Computed values

Formula, Space group, System, Theory, Remark, Result, measured
Er3CuAl3Ge2 (erbium copper aluminum germanide), "P-62m, #189", -, r²SCAN, -, r2SCAN electron-phonon resistivity at 300 K in the lowest-resistivity direction 31.46 micro-ohm cm, -
Se2 Te1 Y2, "Immm, #71", -, r²SCAN+rVV10, -, "lattice thermal conductivity along the a axis at 300 K from the Boltzmann transport equation with r2SCAN 5.50 W/m·K; lattice contribution to the thermal conductivity along b at 300 K (Boltzmann transport, r2SCAN meta-GGA) 5.91 W/m·K; c-axis phonon thermal conductivity κ_ph at T = 300 K (Boltzmann transport equation, r²SCAN meta-GGA) 2.94 W/m·K; Λ at κ_cum/κ_L = 0.5 (r2SCAN phonon BTE, 300 K) 19.7 nm; isotopically pure average lattice thermal conductivity at 300 K (r2SCAN, BTE) 4.85 W/m·K; 4ph scattering rate Γ_4ph normalised by the total rate for heat-carrying modes at 300 K (BTE with r2SCAN force constants) 20.2 %", -
schafarzikite-type NiSb2O4, -, -, r²SCAN+U, -, shear modulus G 22 GPa; Young's modulus E 59 GPa, -
ScGaO3, P63cm, -, strained cells' stresses (r²SCAN), -, longitudinal modulus C_L as entered in AMSET 320 GPa, -
SrAl2S4 (strontium aluminum sulfide), "Cccm, #66", -, r²SCAN, -, E_f -1.69 eV/atom, -
BaIn4Te7, Pmn21, -, G0W0@r²SCAN, -, onset energy of fast electron-initiated impact ionization (G0W0) 5.29 eV; calculated G0W0 quasiparticle gap used in the ionisation rate calculation 1.90 eV; G0W0 onset of fast hole-initiated impact ionisation 3.8 eV; G0W0 quasiparticle lifetime of electrons 15 eV above the conduction band minimum 0.52 fs, -
Zr2Pd2Au, Cmcm, -, r²SCAN, -, "imaginary part of the interband dielectric function averaged over 800–2500 nm 33.1; volume-normalized absorption cross-section of a small spherical particle in water, averaged over λ = 700–1350 nm 7.4 μm² per μm³; volume-normalized absorption cross-section of a small spherical particle in water, averaged over λ = 400–700 nm 13.4 μm² per μm³", -
Ca2InN (calcium indium nitride), "Cmcm, #63", -, "Meep, on r²SCAN", -, WGP ER (λ = 193 nm) 7.9 dB; 193 nm transmittance as a wire-grid polarizer 21 %, -
SiSeS, C2/m, (100) surface, r²SCAN+rVV10, -, surface energy σ 0.12 J m-2, -
DyFe2Si2, I4/mmm, -, r²SCAN+DMFT at 600 K with a fixed double counting, 4f levels left out, energy gap of the paramagnetic phase in the DMFT optical-response calculation 0.0 eV; DMFT reflectance at 5000 nm 84 %; DMFT solar absorptance of a flat surface 46.1 %, -
Zr3AuS, Cmcm, -, r²SCAN, -, net spin moment 0.00 Bohr magnetons per atom, -
NaGaTe2 (sodium gallium telluride), "I-42d, #122", -, r²SCAN, -, net spin moment 0.00 Bohr magnetons per atom, -
K4Fe(P3O9)2·4H2O, "P-1, #2", -, Boltzmann equation in r²SCAN+U, -, mode-averaged phonon linewidth normalized by frequency at 300 K in r2SCAN with a Hubbard U correction 36.4 %, -
zinc-blende AlP, -, -, "PBEsol, with the gap widened to HSE06's", -, ion-clamped dielectric constant (E_g increased to the HSE06 value) 7.3; ε_static (E_g widened to the HSE06 value) 9.5, -
intermetallic TiMo, "Pm-3m, #221", -, r²SCAN+rVV10, -, E_f 0.00 eV/atom, -
Ge1 K2 Te4, "P2_1/c, #14", "gap: HSE06, wavelength: 589, thickness: 500", "r²SCAN with independent particles and HSE06's gap, where absorption reaches 1 per μm", "by direct transitions alone, 0.11 eV above the indirect gap", E(α = 1 μm⁻¹) 2.03 eV, -
Ca3MgSe4 (calcium magnesium selenide), "Cmmm, #65", (1 0 0) face, r²SCAN, -, surface energy σ 0.42 J m-2, -
K1 Sb1 Se2, "P-1, #2", (0 0 1) face, r²SCAN+rVV10, -, surface energy σ 0.26 J m-2, -
MoPd3, R-3m, -, r²SCAN, -, D_calc 11.49 g/cc; E_compound − E_competing phases 55 meV/atom; cohesive energy 4.50 eV/atom; DOS at E_F 1.18 per eV per atom, -
S2 Se2 Y3, "C2/m, #12", -, r²SCAN, -, "r2SCAN resistivity of a square wire of width 8 nm at 300 K, including any spin-orbit correction 59.9 micro-ohm cm; τ_Drude (300 K, r2SCAN, SOC-corrected where applicable) 10.9 fs; Ziman resistivity ρ_e-ph at T = 77 K (r²SCAN plus SOC correction, if any) 7.30 micro-ohm cm; r²SCAN intraband plasma frequency with spin-orbit coupling correction, if any 3.12 eV; r2SCAN phonon-limited temperature coefficient of resistivity α at 300 K with any correction for spin-orbit coupling 0.363 % per K; electrical resistivity anisotropy ratio (max/min) 1.49", -
Nb5GaSb2 (niobium gallium antimonide), "I4/mcm, #140", (3 2 1) face, r²SCAN, -, surface energy σ 1.84 J m-2, -
Sc2ZrN3 (scandium zirconium nitride), "C2/m, #12", spin-orbit: if heavy, r²SCAN, -, "ρ_ph(300 K) along the best-conducting direction (r2SCAN, SOC-corrected where applicable) 10.97 micro-ohm cm; ratio of worst-direction to best-direction resistivity in r2SCAN, after any SOC correction 1.03; phonon-limited electrical resistivity at 77 K from the Ziman formula 0.41 micro-ohm cm; r2SCAN phonon-limited temperature coefficient of resistivity α at 300 K with any correction for spin-orbit coupling 0.513 % per K; τ_Drude (300 K, r2SCAN, SOC-corrected where applicable) 13.9 fs; r²SCAN intraband plasma frequency with spin-orbit coupling correction, if any 5.63 eV", -
LiCaAs (lithium calcium arsenide), "Pnma, #62", -, "an independent-particle absorption spectrum (r²SCAN, shifted to HSE06's gap)", -, IPA birefringence Δn(0) in the static limit 0.032; variation of the optical absorption onset with polarisation 0.39 eV; static refractive index in the independent-particle approximation 2.78; electronic contribution to the relative permittivity at the independent-particle level 7.73; theoretical maximum solar cell efficiency for a film 50 nm thick 6.0 %; calculated absorption onset offset E_onset − E_g 0.54 eV, -
B2 La3 N4, "Immm, #71", -, linear response in r²SCAN, -, electron-phonon coupling strength 0.20, -
intermetallic DyCu4In, "F-43m, #216", -, "r²SCAN, for the best-conducting or the mean polarisation", -, photon energy for an interband contribution of 1 to the imaginary permittivity (light polarized along the best-conducting direction or polarization-averaged) 0.64 eV, -
Hf2NbIn, Cmcm, (010) surface, r²SCAN, -, surface energy σ 1.76 J m-2, -
As2 Cs2 Si1, "Ibam, #72", -, r²SCAN, -, V/N 36.2 Å³/atom, volume = 35.06 Å³/atom (diffraction)
Sc3As2Te, I4/mmm, -, "the Boltzmann equation for a metal (r²SCAN, scaled by Ziman's formula, with PBEsol's spin-orbit correction)", -, phonon-limited electrical resistivity at 77 K from the Ziman formula 2.79 micro-ohm cm, -
Zn3InGaO6 (zinc indium gallium oxide), "R3m, #160", -, Boltzmann equation in r²SCAN, -, "proportion of the phonon thermal conductivity due to interband tunnelling at 300 K in r2SCAN 1.02 %; κ_ph anisotropy ratio (max/min, 300 K, r2SCAN-BTE) 1.95; minimum over directions of the lattice thermal conductivity κ_l at 300 K from r2SCAN Boltzmann transport 14.24 W/m·K; mean fractional phonon linewidth ⟨Γ/ω⟩ at T = 300 K from r²SCAN 1.2 %; isotropic average of the lattice thermal conductivity tensor at 300 K (Boltzmann transport, r2SCAN meta-GGA) 23.26 W/m·K", -
K3P, P63/mmc, -, "AMSET without the carriers' screening of phonons (r²SCAN's bands fitted to HSE06's, with spin-orbit coupling)", -, "μ_n at 600 K from AMSET 38 cm²/(V s); AMSET power factor at 600 K and optimal electron doping 2.5 μW/(cm K²); n-type Seebeck coefficient S (10¹⁹ cm⁻³, 600 K, AMSET) -202 μV K⁻¹; zT_max (n-type, 600 K, assumed κ_lat) 0.13; AMSET-calculated n-type mobility at 600 K along the axis with the second-highest mobility 34 cm²/(V s); polar optical phonon scattering rate of electrons in the pure crystal at 600 K 197.9 per ps", -
BaMn2Ge2 (barium manganese germanide), "I4/mmm, #139", -, r²SCAN, -, shear modulus G 46 GPa; Young's modulus E 109 GPa, -
Al1 C1 O1 Sc1, "R-3m, #166", "temperature: 300, grain: 1", HSE, -, "lattice contribution to the thermal conductivity at 300 K, maximum over all directions (Boltzmann transport, HSE06) 20.71 W/m·K; average isotopically pure lattice thermal conductivity at 300 K (BTE, HSE06) 19.67 W/m·K; fractional four-phonon scattering rate Γ_4/Γ_tot of heat-carrying phonons at 300 K from the HSE06 Boltzmann transport equation (BTE) 4.4 %; Λ_50 at 300 K (phonon BTE, HSE06) 56.1 nm; 300 K lattice thermal conductivity (LTC) along a from the Peierls–Boltzmann equation using HSE06 20.71 W/m·K; lattice contribution to the thermal conductivity along b at 300 K (Boltzmann transport, HSE06 hybrid functional) 20.71 W/m·K", -